{"formula": "Mn2Ga2Se5", "sg": "P-3m1, trigonal", "xc": "rVV10", "remark": "not the ground state; without LO-TO splitting", "top zone-centre optical mode [1/cm]": 257}
{"formula": "B2 TiRu", "sg": "Pm-3m", "case": "+1.5% uniaxial strain along [111]", "xc": "LDA", "average volume per atom [Å³/atom]": 14, "experiment": "unstrained TiRu (Pm-3m): volume 14.42 Å³/atom (diffraction)"}
{"formula": "A15 V3Ni", "case": "in the unit cell of V3Ir", "xc": "r²SCAN", "density of electronic states g(E) within roughly 0.2 eV on either side of the Fermi level [states/eV per atom]": 1.450}
{"formula": "Cu8SnGe", "sg": "P422, tetragonal", "case": "uniaxial strain ε = +1% along [110]", "xc": "r²SCAN", "computed band gap [eV]": 0.0}
{"formula": "ZrSn2S6", "sg": "R-3, rhombohedral", "xc": "LDA", "remark": "doubtful: it includes the strain energy of another functional's geometry", "E_f [eV per atom]": -0.9}
{"formula": "NbW3Se7Te", "sg": "P3m1, trigonal", "case": "uniaxial strain ε = +3% along [1-100]", "xc": "r2SCAN+D3(BJ)", "unit-cell edge length a [angstrom]": 3.424, "c lattice constant [angstrom]": 26.29, "theoretical density [g/cc]": 8.412, "mean distance to the closest neighbouring atom [angstrom]": 2.561, "minimum distance from Nb to its nearest neighbors [angstrom]": 2.554, "largest Nb–ligand distance in the first coordination shell [angstrom]": 2.784}
{"formula": "Al2SnS", "sg": "I-42d, tetragonal", "xc": "HSE", "E_f [eV per atom]": -0.3}
{"formula": "FrKNaBi", "sg": "P-3m1, trigonal", "xc": "r²SCAN", "E_f [eV per atom]": -0.5}
{"formula": "TaMoRuNi5", "sg": "Pmm2, orthorhombic", "xc": "SevenNet-0 (machine-learned potential)", "E_f [eV per atom]": -0.2}
{"formula": "CsNpCuS3", "sg": "Cmcm, orthorhombic", "xc": "LDA", "density of electronic states g(E) within roughly 0.4 eV on either side of the Fermi level [states/eV per atom]": 1.058, "spin polarization ratio near the Fermi energy [%]": 99.94, "largest atomic spin magnetic moment [μB]": 2.850}
{"formula": "Co4Ga3Al", "sg": "R-3m, rhombohedral", "case": "external pressure of 3 GPa", "xc": "r²SCAN", "density of electronic states g(E) within roughly 0.2 eV on either side of the Fermi level [states/eV per atom]": 0.554}
{"formula": "CoMn2NbO6", "sg": "P1, triclinic", "xc": "r²SCAN", "average volume per atom [Å³/atom]": 11}